DFT results

We ran rVV10 on GaSiSbN4 in R3 and found that its m_h* (harmonic average over directions) is 1.508 m0.
When BeHg3S4 in #215 is calculated with LDA, the m_h* (harmonic average over directions) is 0.830 m0.
We ran HSE06 on pyrite-type SnO2 in Pa-3 (+3.38% shear strain between [110] and [001]) (remark: doubtful) and found that its m_h* (harmonic average over directions) is 1.880 m0.
When ordered Rb0.5K0.5CO in #63 (-1.5% uniaxial strain along [010]) is calculated with r²SCAN (remark: doubtful), the m_h* (harmonic average over directions) is 2.548 m0.
When cubic cesium lead tribromide in #221 (+1% uniaxial strain along [110], other dimensions held) is calculated with PBEsol, the m_h* (harmonic average over directions) is 0.136 m0, the energy difference ΔE with respect to the unstrained lattice is 0.360 meV atom⁻¹ and the uniaxial stress (tension positive) is 0.324 GPa. In experiments on unstrained CsPbBr3 (Pnma), the hole mass is 0.26 m_e (angle-resolved photoelectron spectroscopy).
We ran HSE06 on CsTlVF2Br4 in #119 (remark: doubtful) and found that its m_h* (harmonic average over directions) is 1.369 m0.
When rock-salt quicklime (-2.4% biaxial strain in the (110) plane) is calculated with GLLB-SC, the m_h* (harmonic average over directions) is 1.064 m0.
We ran r2SCAN+D3(BJ) on InSbS3 in #156 (on the lattice of InSbSe3) and found that its m_h* (harmonic average over directions) is 0.793 m0.